trigonal RbGd3O4F2 in P-3, No. 147
functional: a learned potential, harmonic, on a structure that the potential relaxed and DFT didn't
frequency of the softest zone-centre optic mode with a machine-learning interatomic potential (negative when imaginary): -53 1/cm
highest Γ-point phonon frequency without LO-TO splitting (machine-learning potential): 619 1/cm
lowest cell-doubling zone-boundary phonon frequency (MLIP, imaginary modes shown as negative): -48 1/cm
largest imaginary phonon frequency from a machine-learning potential (given as negative, 0 if none): -53 1/cm
upper limit of the phonon spectrum predicted by an ML potential: 620 1/cm

rhombohedral NaVF3 in R3, No. 146
functional: a learned potential, harmonic, on a structure that the potential relaxed and DFT didn't
frequency of the softest zone-centre optic mode with a machine-learning interatomic potential (negative when imaginary): 31 1/cm
highest Γ-point phonon frequency without LO-TO splitting (machine-learning potential): 505 1/cm
lowest cell-doubling zone-boundary phonon frequency (MLIP, imaginary modes shown as negative): -27 1/cm
largest imaginary phonon frequency from a machine-learning potential (given as negative, 0 if none): -27 1/cm
upper limit of the phonon spectrum predicted by an ML potential: 543 1/cm

Li5BC2 in C2/m
functional: a learned potential, harmonic, on a structure that the potential relaxed and DFT didn't
frequency of the softest zone-centre optic mode with a machine-learning interatomic potential (negative when imaginary): 145 1/cm
highest Γ-point phonon frequency without LO-TO splitting (machine-learning potential): 1457 1/cm
lowest cell-doubling zone-boundary phonon frequency (MLIP, imaginary modes shown as negative): 66 1/cm
largest imaginary phonon frequency from a machine-learning potential (given as negative, 0 if none): 0 1/cm
upper limit of the phonon spectrum predicted by an ML potential: 1506 1/cm
average phonon frequency from a machine-learning interatomic potential: 448 1/cm

hexagonal ordered Ba0.5Sr0.5I2 in P-6, No. 174
functional: a learned potential, harmonic, on a structure that the potential relaxed and DFT didn't
frequency of the softest zone-centre optic mode with a machine-learning interatomic potential (negative when imaginary): 15 1/cm
highest Γ-point phonon frequency without LO-TO splitting (machine-learning potential): 140 1/cm
lowest cell-doubling zone-boundary phonon frequency (MLIP, imaginary modes shown as negative): 25 1/cm
largest imaginary phonon frequency from a machine-learning potential (given as negative, 0 if none): 0 1/cm
upper limit of the phonon spectrum predicted by an ML potential: 146 1/cm
average phonon frequency from a machine-learning interatomic potential: 75 1/cm

TmAlTeO6 in P312
functional: a learned potential, harmonic, on a structure that the potential relaxed and DFT didn't
frequency of the softest zone-centre optic mode with a machine-learning interatomic potential (negative when imaginary): -68 1/cm
highest Γ-point phonon frequency without LO-TO splitting (machine-learning potential): 676 1/cm
lowest cell-doubling zone-boundary phonon frequency (MLIP, imaginary modes shown as negative): -49 1/cm
largest imaginary phonon frequency from a machine-learning potential (given as negative, 0 if none): -68 1/cm
upper limit of the phonon spectrum predicted by an ML potential: 740 1/cm

rhombohedral Zr2CS in R3m, No. 160
functional: PET-MAD, harmonic (on a structure that the potential relaxed and DFT didn't)
frequency of the softest zone-centre optic mode with a machine-learning interatomic potential (negative when imaginary): 171 1/cm
highest Γ-point phonon frequency without LO-TO splitting (machine-learning potential): 528 1/cm
lowest cell-doubling zone-boundary phonon frequency (MLIP, imaginary modes shown as negative): 91 1/cm
largest imaginary phonon frequency from a machine-learning potential (given as negative, 0 if none): 0 1/cm
upper limit of the phonon spectrum predicted by an ML potential: 544 1/cm
average phonon frequency from a machine-learning interatomic potential: 287 1/cm

hexagonal BaCa(CO3)2 in P63/m, No. 176
functional: PET-MAD, harmonic (on a structure that the potential relaxed and DFT didn't)
frequency of the softest zone-centre optic mode with a machine-learning interatomic potential (negative when imaginary): -50 1/cm
highest Γ-point phonon frequency without LO-TO splitting (machine-learning potential): 1419 1/cm
lowest cell-doubling zone-boundary phonon frequency (MLIP, imaginary modes shown as negative): -54 1/cm
largest imaginary phonon frequency from a machine-learning potential (given as negative, 0 if none): -54 1/cm
upper limit of the phonon spectrum predicted by an ML potential: 1509 1/cm
measured: BaCa(CO3)2 (P21/m): highest zone-centre phonon 1511 cm⁻¹ (295 K, Raman scattering)

orthorhombic Sr2LuGaO5 in Ima2, No. 46
functional: PET-MAD, harmonic (on a structure that the potential relaxed and DFT didn't)
frequency of the softest zone-centre optic mode with a machine-learning interatomic potential (negative when imaginary): -100 1/cm
highest Γ-point phonon frequency without LO-TO splitting (machine-learning potential): 747 1/cm
lowest cell-doubling zone-boundary phonon frequency (MLIP, imaginary modes shown as negative): -100 1/cm
largest imaginary phonon frequency from a machine-learning potential (given as negative, 0 if none): -100 1/cm
upper limit of the phonon spectrum predicted by an ML potential: 749 1/cm